First-principles data

PBE run on trigonal InGaAlAs₃ in P3m1 (remark: without LO-TO splitting) finished: highest zone-center phonon = 350 cm-1
PET-OMAD-S (machine-learned potential) run on trigonal In₃Al₃N₅P in P3m1 (remark: without LO-TO splitting) finished: highest zone-center phonon = 763 cm-1
SCAN run on CdO in F-43m (remark: without LO-TO splitting) finished: highest zone-center phonon = 335 cm-1 [experimental value: CdO (rocksalt, Fm-3m): highest zone-centre phonon = 262 cm⁻¹ (infrared measurements)]
PET-MAD-S 1.6 (machine-learned potential) run on LuN in Fm-3m (remark: without LO-TO splitting) finished: highest zone-center phonon = 322 cm-1 [experimental value: LuN (Fm-3m): highest zone-centre phonon = 273 cm⁻¹ (film, far-infrared FTIR)]
PBEsol run on Sr3HfTi2O9 in P-3m1, +1.5% biaxial strain in the (0001) plane (remark: without LO-TO splitting) finished: highest zone-center phonon = 829 cm-1
PBE+D3(BJ) run on rhombohedral Sb₂Te₃ (antimony telluride) in R3̄m, P = 1 GPa (remark: without LO-TO splitting) finished: highest zone-center phonon = 170 cm-1 [experimental value: Sb2Te3 (R-3m) at ambient pressure: highest zone-centre phonon = 166.4 cm⁻¹ (Raman)]
r2SCAN run on orthorhombic In₃GaPSb₂As in Pmm2, under uniaxial strain of -3% in the [001] direction (remark: without LO-TO splitting) finished: highest zone-center phonon = 304 cm-1
PET-OMAD-S (machine-learned potential) run on SiPdGe in P4/nmm (remark: without LO-TO splitting) finished: highest zone-center phonon = 328 cm-1
MACE-MPA-0 (machine-learned potential) run on monoclinic LuScTa₂O₈ in C2 (remark: without LO-TO splitting) finished: highest zone-center phonon = 791 cm-1
LDA run on α-GeTe in R3m, +1.5% biaxial strain in the (0001) plane (remark: without LO-TO splitting) finished: highest zone-center phonon = 110 cm-1 [experimental value: unstrained GeTe (rhombohedral, R3m): highest zone-centre phonon = 122 cm⁻¹ (A1 mode, Raman)]
PBE+D3(BJ) run on rhombohedral ZnCl₂ (zinc chloride) in R3̄m, P = 1.5 GPa (remark: without LO-TO splitting) finished: highest zone-center phonon = 266 cm-1
PET-OMat-S (machine-learned potential) run on cubic NiCu₃ in Fm3̄m (remark: without LO-TO splitting) finished: highest zone-center phonon = 250 cm-1
LDA run on hexagonal B₂NP in P6̄m2 (remark: without LO-TO splitting) finished: highest zone-center phonon = 1375 cm-1
PBE run on tetragonal ordered Hf₀.₅Zr₀.₅O₂ in P4̄m2, under uniaxial strain of +2% in the [001] direction (remark: without LO-TO splitting) finished: highest zone-center phonon = 641 cm-1
PBE run on trigonal ZrW₅N₆ in P3̄1m (remark: without LO-TO splitting) finished: highest zone-center phonon = 578 cm-1
PBEsol run on cubic BaF₂ (barium fluoride) in Fm3̄m, in the SrF₂ lattice (remark: without LO-TO splitting) finished: highest zone-center phonon = 340 cm-1 [experimental value: unstrained BaF2 (fluorite, Fm-3m): highest zone-centre phonon = 240.9 cm⁻¹ (single crystal, 300 K, Raman spectroscopy)]
MACE-MPA-0 (machine-learned potential) run on MgSc4P4O in P-43m (remark: without LO-TO splitting) finished: highest zone-center phonon = 504 cm-1
rev-vdW-DF2 run on rock salt vanadium carbide, biaxially strained by -2% in the (001) plane (remark: without LO-TO splitting) finished: highest zone-center phonon = 620 cm-1
PBEsol run on tetragonal BaPbHf₂O₆ in P4/mmm (remark: without LO-TO splitting) finished: highest zone-center phonon = 756 cm-1
r2SCAN run on Mg2ZnO3 in P-3m1, +1.6% uniaxial strain along [0001], other dimensions held (remark: without LO-TO splitting) finished: highest zone-center phonon = 625 cm-1
PBE run on tetragonal ordered Ba₀.₅Ca₀.₅O in P4/mmm, in the BaSrO₂ lattice (remark: without LO-TO splitting) finished: highest zone-center phonon = 317 cm-1
PBEsol run on zinc blende cadmium sulfide, (111)-plane biaxial strain: +1.5%, cell clamped out of plane (remark: without LO-TO splitting) finished: highest zone-center phonon = 223 cm-1 [experimental value: CdS (F-43m): highest zone-centre phonon = 246 cm⁻¹ (film, 4.1 nm, 100 K, in situ resonant Raman)]
SevenNet-l3i5 (machine-learned potential) run on Zn2SSe in P-4m2, -1% uniaxial strain along [100] (remark: without LO-TO splitting) finished: highest zone-center phonon = 269 cm-1
PBEsol run on low cristobalite (silica), under uniaxial strain of -1.2% in the [100] direction (remark: without LO-TO splitting) finished: highest zone-center phonon = 1186 cm-1 [experimental value: unstrained SiO2 (P41212): highest zone-centre phonon = 1196 cm⁻¹ (powder, infrared spectroscopy)]
PBEsol run on trigonal YScO₃ (yttrium scandate) in P3m1, in the InScO₃ lattice (remark: without LO-TO splitting) finished: highest zone-center phonon = 577 cm-1
PBEsol run on TaWS₄, two-dimensional (2D) nanosheet, both in-plane lattice constants changed by +3% (remark: without LO-TO splitting) finished: highest zone-center phonon = 393 cm-1
PBE run on Sr3CaF8 in Pm-3m (remark: without LO-TO splitting) finished: highest zone-center phonon = 354 cm-1
PBEsol run on tetragonal NaCuSe in P4/nmm (remark: without LO-TO splitting) finished: highest zone-center phonon = 189 cm-1
LDA run on cubic ScNiAs in F4̄3m (remark: without LO-TO splitting) finished: highest zone-center phonon = 278 cm-1
PET-OMat-S (machine-learned potential) run on PdPt3Ge4 in Pm (remark: without LO-TO splitting) finished: highest zone-center phonon = 237 cm-1
PBE run on tetragonal ScY₂AlN₄ in P4̄2m (remark: without LO-TO splitting) finished: highest zone-center phonon = 588 cm-1
PBEsol run on tetragonal Ge₃C in P4̄m2 (remark: without LO-TO splitting) finished: highest zone-center phonon = 551 cm-1